Computed values

chlorargyrite (AgCl), based on the r2SCAN crystal structure | HSE06 | calculated band gap 2.41 eV [expt.: band gap 3.0 eV]
RbBO2 in R-3c | PBE | calculated least direct gap 3.91 eV
B1 ZrC | LAK | volume 13.4 Å³ per atom [expt.: volume 12.98 Å³/atom (298 K, diffraction)]
CrF3 in R-3c | PBE+U | spin moment of Cr 2.41 μB [expt.: ordered moment 3 μB (rhombohedral VF3 type, for Cr, neutron diffraction)]
CuSe3Br in Pmna | BLYP (remark: it relaxed far from the starting structure) | elastic constant C33 25.0 GPa | elastic constant C44 7.9 GPa | elastic constant C66 2.3 GPa
strontianite (SrCO3) | vdW-DF2, Reuss's bound, as under hydrostatic pressure | bulk modulus 58 GPa [expt.: bulk modulus 58 GPa (strontianite, isothermal, pressure derivative assumed 4, DAC compression)]
Sm2O3 in C2/m | revPBE+D3 | formation energy -3.40 eV per atom [expt.: formation enthalpy -1815 kJ/mol (B-type)]
calcite-type FeBO3 | r2SCAN (remark: in its own antiferromagnetic order) | net magnetic moment 0.00 μB per atom
orthorhombic CsPbBr3 in Pnma | LAK (remark: it relaxed far from the starting structure) | volume 41.3 Å³ per atom [expt.: volume 39.66 Å³/atom (293 K, diffraction)]
MnGeAs2 in I-42d, on the r2SCAN structure | r²SCAN0 | calculated least direct gap 2.74 eV
CsCl-type TmZn | LAK | elastic constant C33 106 GPa | elastic constant C44 57.7 GPa | elastic constant C66 57.7 GPa [expt.: C44 52.2 GPa (300 K)]
orthorhombic WTe2 | optB88-vdW | spin moment of W 0.00 μB